{"formula": "FeNiCu", "sg": "P3m1", "xc": "PBEsol", "D(E) averaged from about 0.4 eV below to about 0.4 eV above EF [states/eV per atom]": 0.855, "spin polarization near the Fermi level [%]": -41.54, "largest atomic spin magnetic moment [μB]": 2.407}
{"formula": "quartz (silicon dioxide)", "sg": "P3121, No. 152", "xc": "SevenNet-0 (machine-learned potential)", "ΔHf [eV/atom]": -2.84, "expt.": "formation enthalpy -910.9 kJ/mol (298 K, Kubaschewski thermochemical tables)"}
{"formula": "PtGe2 (platinum digermanide)", "case": "thin (100)-oriented layer, thickness ~12 Å, Cu replacing the outermost Ge atoms", "xc": "LDA", "electron work function [eV]": 4.59}
{"formula": "VNbO4", "sg": "P21/c", "case": "(010) surface, 9.4 Å film", "xc": "PBE", "remark": "doubtful: it includes the strain energy of another functional's geometry", "surface formation energy [J m⁻²]": 0.87}
{"formula": "HfTiN", "sg": "Cmmm, No. 65", "case": "Pb_{Hf}, with 25% lead", "xc": "PBEsol", "D(E) averaged from about 0.4 eV below to about 0.4 eV above EF [states/eV per atom]": 0.548}
{"formula": "ordered ZrGe0.5Si1.5", "sg": "C2/m, No. 12", "xc": "PBE", "theoretical Eg [eV]": 0.00}
{"formula": "KCo2SbAs", "sg": "I4mm", "xc": "PBEsol", "D(E) averaged from about 0.2 eV below to about 0.2 eV above EF [states/eV per atom]": 0.445}
{"formula": "TaWMoP3", "sg": "P3m1", "case": "neutral Mo vacancy, 24-atom cell", "xc": "LDA", "D(E) averaged from about 0.4 eV below to about 0.4 eV above EF [states/eV per atom]": 0.388}
{"formula": "InGa3O6", "sg": "Cm", "xc": "HSE06@PBE", "theoretical Eg [eV]": 3.29, "expt.": "(In0.25Ga0.75)2O3 (alloy): band gap 4.55 eV (film)"}
{"formula": "ordered Na0.5Li0.5NbO3", "sg": "R3, No. 146", "case": "N_{O} (4-fold site), 1 out of 24", "xc": "PBEsol", "total magnetization of the cell [μB]": 1, "largest atomic spin magnetic moment [μB]": 0.532}
{"formula": "SrCaPt3O8", "sg": "R3m, No. 160", "xc": "WC", "volume [Å³ per atom]": 13.7}
{"formula": "Ba3ZrSn2O9", "sg": "P4/mmm, No. 123", "case": "N_{O} (site 1 of 4), 1 out of 18", "xc": "PBEsol", "remark": "doubtful", "largest atomic spin magnetic moment [μB]": 0.513}